First-principles data

We ran CHGNet 0.3.0 (machine-learned potential) on CsCl-type FeSi ((110) in-plane biaxial strain of +2%) and found that its mean atomic volume is 10.6 A^3/atom.

As measured, unstrained Sn4Au (Aea2) has a volume of 24.84 Å³/atom (diffraction). When η-Sn$_4$Au (Ccce, no. 68) (uniaxially strained by +0.8% along [001]) is calculated with r2SCAN+SOC, the mean atomic volume is 25.5 A^3/atom.

Experimentally, TiS (P63/mmc) has a volume of 15.18 Å³/atom (diffraction). When NiAs-type TiS is calculated with vdW-DF2, the mean atomic volume is 16.3 A^3/atom.

We ran HSE06 on Sn$_3$Cd (I4/mmm, no. 139) and found that its mean atomic volume is 26.3 A^3/atom.

We ran GFN1-xTB (tight binding) on W$_3$S$_8$O (Cmmm, no. 65) (at 4 GPa) and found that its mean atomic volume is 25.5 A^3/atom.

We ran N12 on CaVNiAs2 (I-4m2) and found that its mean atomic volume is 16.8 A^3/atom.

When WMo$_3$Nb$_6$ (Amm2, no. 38) is calculated with HSE06, the mean atomic volume is 16.8 A^3/atom.

We ran optB88-vdW on Sc$_2$S$_2$Se (Immm, no. 71) and found that its mean atomic volume is 22.6 A^3/atom.

When Cu2CdGeSe3Te (Cm) (+0.5% uniaxial strain along [010]) is calculated with r²SCAN, the mean atomic volume is 24.5 A^3/atom.

We ran PBEsol on GeSiC$_2$ (R3m, no. 160) and found that its mean atomic volume is 11.6 A^3/atom.

When Ga$_3$InN$_4$ (Amm2, no. 38) ((001) in-plane biaxial strain of -2%) is calculated with PBEsol, the mean atomic volume is 12.1 A^3/atom.

We ran SevenNet-l3i5 (machine-learned potential) on Zn$_2$Cd$_3$SSe$_4$ (R3m, no. 160) and found that its mean atomic volume is 26.6 A^3/atom.

When NaRb$_2$AsCl$_6$ (Fm-3m, no. 225) is calculated with PET-OMat-S+D3(BJ) (machine-learned potential), the mean atomic volume is 28.0 A^3/atom.

When PdNiSn (P42/mmc) is calculated with HSE06, the mean atomic volume is 17.0 A^3/atom.

We ran PBEsol on CaCu2Al3 (P6/mmm) and found that its mean atomic volume is 16.7 A^3/atom.

We ran TM on Ag2AsS3 (Imm2) (-1.5% biaxial strain in the (100) plane) (remark: doubtful: it relaxed to a cell whose proportions differ from the given one's by over 8%) and found that its mean atomic volume is 21.2 A^3/atom.